Computed values

## L12 FePd3, -2.4% uniaxial strain along [110], other dimensions held
GGA-PBEsol results
theoretical energy gap: 0.00 eV
observed: unstrained FePd3 (Pm-3m): band gap 0 eV (a metal, no gap)

## ScB3N4 in #8
ωB97X results
theoretical energy gap: 6.35 eV

## lithia (Li2O) in #62, -3% biaxial strain in the (100) plane
GGA-PBEsol results
theoretical energy gap: 6.16 eV
observed: unstrained Li2O (Fm-3m): band gap 8.0 eV (single crystal)

## delafossite silver aluminum oxide in #166
HSE06 hybrid DFT results
theoretical energy gap: 2.88 eV
observed: optical gap 3.6 eV (powder, diffuse reflectance)

## Ni3Sb in #194
PBEsol+SOC results
theoretical energy gap: 0.00 eV

## LiH3O2 in #12, +0.75% biaxial strain in the (001) plane
HSE06+D3 results
theoretical energy gap: 6.82 eV

## Tl4O5Te in #87
MS1 results
theoretical energy gap: 1.51 eV

## BeCd2Se2Te in #156
r2SCAN meta-GGA results
theoretical energy gap: 1.44 eV

## trinickel tetraselenide (Ni3Se4) in #166, on the lattice of Pt3Se4
vdW-DF-cx results
theoretical energy gap: 0.00 eV
observed: unstrained Ni3Se4 (C2/m): band gap 0 eV (metallic, no gap)

## Mg2Be2ZnTe5 in #160, at 1 GPa
HSE06 hybrid DFT results
theoretical energy gap: 0.00 eV

## AuCu2Ag in #119
HSE06 hybrid DFT results
theoretical energy gap: 0.00 eV

## BaCo2Ge2 in #139
PBEsol+DMFT results
theoretical energy gap: 0.00 eV

## Cu4AlGa3O8 in P1
evGW0@PBEsol results
theoretical energy gap: 1.10 eV

## In3Al2P5 in R3m
HSE06 hybrid DFT results
theoretical energy gap: 1.96 eV
observed: In3Al2P5 (alloy, P63mc): band gap 2.23 eV (nanostructure, 300 K, photoluminescence)

## Pb5Si3Ge2 in Cm
r2SCAN meta-GGA results
theoretical energy gap: 0.00 eV

## InGa2Al3As6 in P3m1, +1.6% uniaxial strain along [11-20]
r2SCAN+D3(BJ) results
theoretical energy gap: 0.88 eV